## B19 VPt (Pmma)
OFR2 results
volume: 13.9 Å³ per atom
lab value: VPt (P4/mmm): volume 14.08 Å³/atom (diffraction)

## zircon ScVO₄, at 2 GPa
r²SCAN results
volume: 11.6 Å³ per atom
lab value: ScVO4 (I41/amd) at ambient pressure: volume 11.72 Å³/atom (diffraction)